First-principles data

formula; space group; case; lab value; theory; remark; result
Ti4C3; No. 160; +2% uniaxial strain along [0001], other dimensions held; -; DFT-PBEsol; -; "DOS within ~0.2 eV of E_F 0.395 states/eV per atom; strain energy E_s 3.861 meV/atom; uniaxial stress (+ tensile, − compressive) 5.531 GPa"
V2H; No. 141; -3% biaxial strain in the (001) plane; -; DFT-r2SCAN; doubtful; strain energy E_s 22.27 meV/atom
GeTe; P63/mmc; -; GeTe (R3m): bulk modulus = 49.9 GPa; PET-OMat-S (machine-learned potential); -; bulk modulus 46 GPa
CdZnSn2O6; No. 146; +0.75% uniaxial strain along [0001]; -; DFT-PBEsol; -; CBM effective mass 0.18 m_0
SrMgTe4; P21/c; -; -; PET-OMAD-S (machine-learned potential); -; volume 33.1 Å³/atom
HfTaC2; C2/m; P4/mmm order; -; DFT-PBE; -; "DOS within ~0.4 eV of E_F 0.270 states/eV per atom; energy relative to the Cm ordering 13.76 meV/atom"
MgCdCo4O8; No. 216; -; -; DFT-PBE; -; volume 10.3 Å³/atom
FeCoS2; No. 44; -; -; DFT-PBEsol; -; "ρ_calc 6.296 g/cc; average nearest-neighbor distance 2.268 Å; lattice parameter along the a axis 3.292 Å; b 10.03 Å; c-axis lattice parameter 5.715 Å; mean S-site bond distance (CN = 6) 2.279 Å"
TaWN2; No. 25; +2% biaxial strain in the (010) plane; -; PET-OMat-S (machine-learned potential); without LO-TO splitting; maximum zone-center phonon frequency (no LO-TO splitting) 554 1/cm
MgCd3; No. 221; -; -; DFT-PBEsol; -; "ρ_calc 7.296 g/cc; average nearest-neighbor distance 3.076 Å; lattice parameter along the a axis 4.349 Å; mean Mg-site bond distance (CN = 12) 3.076 Å"
InSbNP; No. 156; -1% biaxial strain in the (0001) plane; -; PBE+D3(BJ); -; "lattice parameter along the a axis 3.587 Å; c-axis lattice parameter 7.960 Å; ρ_calc 5.271 g/cc; average nearest-neighbor distance 2.325 Å; shortest bond length from P to its first coordination sphere 2.554 Å; longest P–X distance (X = first-shell neighbor) 2.554 Å"
PtIrSi2; No. 31; -; -; DFT-PBEsol; -; "ρ_calc 12.73 g/cc; average nearest-neighbor distance 2.403 Å; lattice parameter along the a axis 3.542 Å; b 5.424 Å; c-axis lattice parameter 6.024 Å; mean Ir-site bond distance (CN = 10) 2.641 Å"
InGaAl2O6; No. 8; -; -; DFT-PBEsol; -; "transverse elastic wave velocity in the polycrystal 2.921 km/s; Debye temperature (elastic) 443.6 K"
wurtzite AlP; -; +2% uniaxial strain along [1-100], other dimensions held; unstrained AlP (F-43m): band gap = 2.45 eV (300 K); PBE0; -; calculated bandgap 3.29 eV
HfGeO4; P-4m2; -; -; DFT-PBE; doubtful; hole conductivity effective mass (directional harmonic mean) 1.657 m_0
B1 VC; -; -1.6% biaxial strain in the (001) plane; unstrained VC (Fm-3m): volume = 9.14 Å³/atom (diffraction); DFT-r2SCAN; -; volume 8.7 Å³/atom
FeCo2Pt2; I4/mmm; -; -; DFT-PBE; -; "DOS within ~0.2 eV of E_F 0.911 states/eV per atom; spin polarisation in the vicinity of the Fermi level -54.98 %; highest spin magnetic moment among all atomic sites 2.739 μ_B"
BiSbSeTe2; -; 2D sheet; -; DFT-PBEsol; doubtful; electron affinity χ 4.78 eV
CsTlCl3; No. 225; +2% uniaxial strain along [111], other dimensions held; -; DFT-PBE; -; "hole conductivity effective mass (directional harmonic mean) 0.663 m_0; strain energy E_s 0.752 meV/atom; uniaxial stress (+ tensile, − compressive) 0.301 GPa"
calcite-type SrCO3; -; -; "SrCO3 (aragonite type, Pnma): refractive index = 1.62 (average over the principal directions); SrCO3 (strontianite, Pnma): size of the birefringence = 0.148 (at 589 nm)"; DFT-PBEsol; -; "⟨ε_∞⟩ 2.671; directionally averaged long-wavelength refractive index 1.634; birefringence n_∥ − n_⊥ relative to the optic axis -0.175"
Pb3SSe2; No. 164; -; -; DFT-PBE; doubtful; CBM effective mass 0.13 m_0
CoCu2Au3In6; No. 10; -; -; DFT-PBE; -; volume 21.1 Å³/atom
Zr2Ag; I4/mmm; -; -; DFT-PBEsol; -; "(ρλ)_ab 14.63 10⁻¹⁶ Ω m²; bulk resistivity × MFP, c direction 12.36 10⁻¹⁶ Ω m²"
Cd3HgTe4; No. 8; +1% biaxial strain in the (100) plane; -; MACE-MPA-0 (machine-learned potential); -; volume 37.3 Å³/atom
Cs2BrI; No. 123; -0.5% biaxial strain in the (001) plane; -; DFT-PBE; -; "strain energy E_s 0.215 meV/atom; direction-averaged in-plane stress σ_ip (positive for tension) -0.135 GPa"
Fe2Ni; No. 139; started as Fmmm; -; DFT-PBE; -; volume 11.5 Å³/atom
CdZnS2; P3m1; +4.5% biaxial strain in the (11-20) plane; -; DFT-PBEsol; -; volume 23.0 Å³/atom
CaAl2Si2-type BaMg2As2; -; -; -; MACE-MPA-0+D3(BJ) (machine-learned potential); -; volume 26.4 Å³/atom
TiPtSe4; No. 10; at 8 GPa; -; DFT (LDA); doubtful; DOS within ~0.2 eV of E_F 0.298 states/eV per atom
R-phase BiFeO3; -; -1.2% biaxial strain in the (0001) plane; unstrained BiFeO3 (perovskite, R3c): ordered moment = 3.7 μB (for Fe, neutron diffraction); DFT-PBEsol; -; "highest spin magnetic moment among all atomic sites 3.591 μ_B; strain energy E_s 3.657 meV/atom; direction-averaged in-plane stress σ_ip (positive for tension) -3.820 GPa"
MgCoO2; No. 156; -; -; PET-OMat-S (machine-learned potential); not the ground state; "G_VRH 35.71 GPa; Young's modulus E in the Hill approximation 97.45 GPa; C11 177.6 GPa; C12 106.1 GPa; C13 93.37 GPa; C33 146.8 GPa"
AgMgGa2Ge2; P3m1; -; -; PET-OMat-S (machine-learned potential); -; min. optical phonon freq. at Γ (imag. as negative) 57.40 1/cm